We ran r2SCAN+U on Ba2CuF6 (Cmce) and found that its average volume per atom is 15.1 Å³ per atom. In experiments on Ba2CuF6 (Cmce), the volume is 15.09 Å³/atom (diffraction).
When Sr4Ti3O10 (I4/mmm) is calculated with r2SCAN+U+rVV10, the average volume per atom is 12.6 Å³ per atom.
We ran r2SCAN on Ca5ZnO6 (C2/m, No. 12) and found that its average volume per atom is 13.1 Å³ per atom.
When AgIn5S8 (F-43m, No. 216) is calculated with r2SCAN+rVV10, the average volume per atom is 22.7 Å³ per atom.
We ran r2SCAN+rVV10 on LiClO4 (lithium perchlorate) (Cmcm, No. 63) and found that its average volume per atom is 11.0 Å³ per atom. When LiClO4 (Pnma) is measured, the volume is 12.05 Å³/atom (diffraction).
We ran r2SCAN+U on ferrocolumbite (ferrous niobate) and found that its average volume per atom is 11.6 Å³ per atom. When it is measured, the volume is 11.43 Å³/atom (diffraction).
We ran r2SCAN on Tc8Rh (I4/mmm, No. 139) and found that its average volume per atom is 14.2 Å³ per atom.
We ran r2SCAN on Mn5Ga2Si (Cmcm) and found that its average volume per atom is 14.1 Å³ per atom.
We ran r2SCAN on Zr8O3N2 (C2/m, No. 12) and found that its average volume per atom is 14.8 Å³ per atom.
When NaPt2Se3 (P63mc, No. 186) is calculated with r2SCAN+rVV10, the average volume per atom is 22.2 Å³ per atom.
When Ac3Cu2Ge4 (C2/m, No. 12) is calculated with r2SCAN, the average volume per atom is 24.4 Å³ per atom.
We ran r2SCAN+rVV10 on LaCuIn (P-62m) and found that its average volume per atom is 23.1 Å³ per atom.
When TlPb3Se4 (Cmmm) is calculated with r2SCAN+rVV10, the average volume per atom is 28.5 Å³ per atom.
We ran r2SCAN on Y2Ni2In (P4/mbm) and found that its average volume per atom is 19.9 Å³ per atom.
When CaZn11 (I41/amd, No. 141) is calculated with r2SCAN, the average volume per atom is 15.5 Å³ per atom.
When LaNi2Si2 (C2/c, No. 15) is calculated with r2SCAN, the average volume per atom is 16.6 Å³ per atom.
When TiMo4 (R-3m, No. 166) is calculated with r2SCAN, the average volume per atom is 15.6 Å³ per atom.
When La2SiN3 (Cmce, No. 64) is calculated with r2SCAN, the average volume per atom is 15.0 Å³ per atom.
When Mg3InN (Pm-3m, No. 221) is calculated with r2SCAN, the average volume per atom is 16.6 Å³ per atom.
We ran HSE06 on InAsSe (Pnma, No. 62) and found that its average volume per atom is 29.8 Å³ per atom.
When Na2AuZn (C2/m, No. 12) is calculated with r2SCAN, the average volume per atom is 22.5 Å³ per atom.
When zinc blende beryllium selenide (F-43m, No. 216) is calculated with r2SCAN, the average volume per atom is 17.3 Å³ per atom.
When KNd3Te4 (P63/mmc, No. 194) is calculated with r2SCAN+rVV10, the average volume per atom is 34.2 Å³ per atom.
We ran r2SCAN+rVV10 on ZrRhCu2 (Pmmn, No. 59) and found that its average volume per atom is 14.4 Å³ per atom.
When ThNbC2 (R-3m, No. 166) is calculated with r2SCAN+rVV10, the average volume per atom is 14.5 Å³ per atom.
When BaMnAsF (P4/nmm, No. 129) is calculated with r2SCAN, the average volume per atom is 21.9 Å³ per atom.
When CuGePS (R3m, No. 160) is calculated with HSE06+D3, the average volume per atom is 18.2 Å³ per atom.
We ran PBEsol on LiCu2Ge (Fm-3m, No. 225) and found that its average volume per atom is 12.2 Å³ per atom. As measured, it has a volume of 12.78 Å³/atom (diffraction).
When Ho2O2S (P-3m1) is calculated with r2SCAN, the average volume per atom is 16.1 Å³ per atom.
When Y3WO7 (Cmcm, No. 63) is calculated with r2SCAN+U, the average volume per atom is 13.1 Å³ per atom.
We ran r2SCAN on NiRu2Al3 (Cmmm, No. 65) and found that its average volume per atom is 12.8 Å³ per atom.
When CoSbS (cobalt sulfoantimonide) (P213, No. 198) is calculated with r2SCAN, the average volume per atom is 16.5 Å³ per atom. As measured, CoSbS (Pmn21) has a volume of 17.15 Å³/atom (diffraction).